Computed values

C13H14O3S2 in P21 by r2SCAN with spin–orbit coupling -> r2SCAN-calculated gap including spin-orbit effects 3.54 eV
CsRbPdBr4 in Pmmm by r2SCAN with spin–orbit coupling -> r2SCAN-calculated gap including spin-orbit effects 1.47 eV
SiNF in Pmn21 by r2SCAN with spin–orbit coupling -> r2SCAN-calculated gap including spin-orbit effects 5.95 eV
RbLiBe2Cl6 in R-3 by r2SCAN with spin–orbit coupling -> r2SCAN-calculated gap including spin-orbit effects 6.43 eV
KLiPbF4 in P21/m by r2SCAN with spin–orbit coupling -> r2SCAN-calculated gap including spin-orbit effects 4.47 eV
normal spinel dimagnesium titanate by r2SCAN with spin–orbit coupling -> r2SCAN-calculated gap including spin-orbit effects 5.00 eV
Ag4IBrCl2 in I-4 by r2SCAN with spin–orbit coupling -> r2SCAN-calculated gap including spin-orbit effects 1.54 eV
Ba2BiAlS5 in Pnma by r2SCAN with spin–orbit coupling -> r2SCAN-calculated gap including spin-orbit effects 2.44 eV
BaAg2SnSe2S2 in C2 by r2SCAN with spin–orbit coupling -> r2SCAN-calculated gap including spin-orbit effects 0.62 eV
KCaHF2 in P4/mmm by r2SCAN with spin–orbit coupling -> r2SCAN-calculated gap including spin-orbit effects 4.99 eV
KTlGeSeS2 in P-1 by r2SCAN with spin–orbit coupling -> r2SCAN-calculated gap including spin-orbit effects 1.86 eV
Na3YBi2S6 in C2/m by r2SCAN with spin–orbit coupling -> r2SCAN-calculated gap including spin-orbit effects 1.82 eV
CeTh4O10 in R-3m by r2SCAN with spin–orbit coupling -> r2SCAN-calculated gap including spin-orbit effects 2.07 eV
GaS in P-6m2 by r2SCAN with spin–orbit coupling -> r2SCAN-calculated gap including spin-orbit effects 1.94 eV [measured: GaS (beta, hexagonal layered, P63/mmc): band gap 2.62 eV (single crystal, 10 K, optical transmission)]
K4Sr(CN2)3 in Im-3m by r2SCAN with spin–orbit coupling -> r2SCAN-calculated gap including spin-orbit effects 3.94 eV
Ca2BiTaO6 in R-3 by r2SCAN with spin–orbit coupling -> r2SCAN-calculated gap including spin-orbit effects 2.31 eV
C5H12Cl2N4OZn in P-1 by r2SCAN with spin–orbit coupling -> r2SCAN-calculated gap including spin-orbit effects 4.74 eV
stannic iodate in P-1 by r2SCAN with spin–orbit coupling -> r2SCAN-calculated gap including spin-orbit effects 3.30 eV [measured: band gap 3.96 eV]
RbK2Sn2Br7 in Imm2 by r2SCAN with spin–orbit coupling -> r2SCAN-calculated gap including spin-orbit effects 1.87 eV
CaBiCuSe3 in P21/m by r2SCAN with spin–orbit coupling -> r2SCAN-calculated gap including spin-orbit effects 0.43 eV
HgN2Br2 in C2/m by r2SCAN with spin–orbit coupling -> r2SCAN-calculated gap including spin-orbit effects 3.15 eV
Sr2SnS4 in Cmmm by r2SCAN with spin–orbit coupling -> r2SCAN-calculated gap including spin-orbit effects 1.25 eV
Tl2TeS8 in P-1 by r2SCAN with spin–orbit coupling -> r2SCAN-calculated gap including spin-orbit effects 1.33 eV
LaIn2AlS6 in C2/c by r2SCAN with spin–orbit coupling -> r2SCAN-calculated gap including spin-orbit effects 2.42 eV